DFT results

Compound & Symmetry & Case & Functional & Remark & Result & expt. \\
\hline
NbO6SnSr2 & P4/mmm & - & SevenNet-l3i5 (machine-learned potential) & - & shear modulus (Hill average) 65.96 GPa; Young's modulus (Hill average) 171.1 GPa; elastic constant C11 228.7 GPa; elastic constant C12 118.8 GPa; elastic constant C13 68.98 GPa; elastic constant C33 295.9 GPa & - \\
In2GaBTe6 & P-6m2 & - & r2SCAN+rVV10 & doubtful: it includes the strain energy of another functional's geometry & formation energy 0.13 eV per atom & - \\
AlGa2InO6 & Cm & +1.6% (001) biaxial strain & PBE+D4 & - & mean electron effective mass 0.22 electron masses & - \\
matlockite (PbFCl) & P4/nmm & at 2 GPa & PET-OMAD-S (machine-learned potential) & - & volume 19.2 Å³ per atom & PbFCl (P4/nmm) at ambient pressure: volume 20.31 Å³/atom (diffraction) \\
L12 FeNi3 & - & +3% (001) biaxial strain & GGA-PBEsol & doubtful & mean Fermi velocity 2.809 10⁵ m/s & - \\
Cd2MgSSe2 & P-3m1 & using the MgPb2SSe2 cell parameters & PET-OMat-S (machine-learned potential) & - & lowest optical phonon at the zone centre (negative if imaginary) -108.1 cm⁻¹ & - \\
AgGa2In & C2/m & - & AM05 & - & density of states within about 0.2 eV of the Fermi level 0.335 states/eV per atom; mean Fermi velocity 12.74 10⁵ m/s & - \\
Li2TiWO6 & R3 & at 6 GPa & GGA-PBE & - & theoretical smallest direct gap 3.656 eV & - \\
Ag6NAs & P-6m2 & - & PET-OMat-S (machine-learned potential) & without LO-TO splitting & highest zone-center phonon frequency 261 cm⁻¹ & - \\
NZr & P6_3/mmc & +0.8% (0001) biaxial strain & PET-OMAD-S (machine-learned potential) & - & lowest optical phonon at the zone centre (negative if imaginary) 169.7 cm⁻¹ & - \\
Al2BaO6Zr & R32 & - & GGA-PBE & - & lattice constant a 5.401 Å; lattice constant c 13.32 Å; density 5.603 g/cm³; mean distance to the nearest neighbour 2.017 Å; shortest distance from Zr to its first shell of neighbours 2.073 Å; longest distance from Zr to its first shell of neighbours 2.073 Å & - \\
C3Ta2W & C2/m & +1% biaxial strain parallel to (001), zero out-of-plane strain & PET-OMAD-S (machine-learned potential) & - & energy relative to the unstrained cell 4.776 meV/atom; mean in-plane stress, positive in tension 7.020 GPa & - \\
Co2Ni2GeSi3 & Pm & - & PET-OMat-S (machine-learned potential) & - & lowest optical phonon at the zone centre (negative if imaginary) 131.0 cm⁻¹ & - \\
CPbSeSi & R3m & under 2 GPa pressure & GLLB-SC & - & mean electron effective mass 0.37 electron masses & - \\
wurtzite BP & - & - & HSE06 hybrid DFT & - & theoretical smallest direct gap 3.643 eV & BP (F-43m): smallest direct gap 4.25 eV (film, photo- and electroreflectance) \\
O2TeY2 & I4/mmm & - & GGA-PBE & without LO-TO splitting & highest zone-center phonon frequency 500 cm⁻¹ & - \\